formula  symmetry  system  functional  remark  result  expt.
ZnN₄H₈Br₂  C2/m  (001) in-plane biaxial strain of +2%  r2SCAN meta-GGA  -  elastic strain energy 0.863 meV per atom; average in-plane stress (tensile positive) 0.866 GPa  -
GeSb₂Se₂Te₂  R3̄m  at 4 GPa  GGA-PBEsol  -  ΔV/V_0 -5.896 %  -
AlBN₂  P4̄m2  -  HSE06@PBE  -  calculated E_gap 4.44 eV  -
Na₂MgCoF₇  Imma  -  PBE+U  -  atomic volume 12.7 Å^3/atom  -
CaRu2ZrO6  R32  at 10 GPa  r2SCAN meta-GGA  -  magnetic moment per atom 0.20 μB/atom  -
Ti₂TaMoSi₄  Pmm2  -  PET-OMat-S (machine-learned potential)  -  heat of formation -0.38 eV per atom  -
B-type Sc₂O₃  C2/m  -  GGA-PBE  doubtful: it includes the strain energy of another functional's geometry  energy relative to the R3̄c phase 36.35 meV per atom  -
MgZn3O4  Cm  +3% uniaxial strain along [001]  PW91  -  elastic strain energy 3.620 meV per atom; uniaxial stress (+ tensile, − compressive) 3.446 GPa  -
Mg₂CrSeO₈  Amm2  same cell size and shape as Mg₂CrMoO₈  HSEsol  -  calculated minimum direct energy gap 3.840 eV  -
SrTiO₃  R3m  +2.25% (112̄0) biaxial strain, out-of-plane dimension fixed  GW (G0W0@PBE)  doubtful: the cells may differ in a second way, such as a distortion that only some of them made, so their differences needn't come from the stated change  calculated minimum direct energy gap 4.583 eV  unstrained SrTiO3 (perovskite, Pm-3m): smallest direct gap 3.75 eV (ellipsometry)
Pd  -  -  GGA-PBEsol  -  atomic volume 14.6 Å^3/atom  volume 14.75 Å³/atom (diffraction)
hexagonal Ni2In  P63/mmc  -  PW91  doubtful: it includes the strain energy of another functional's geometry  heat of formation 0.07 eV per atom  -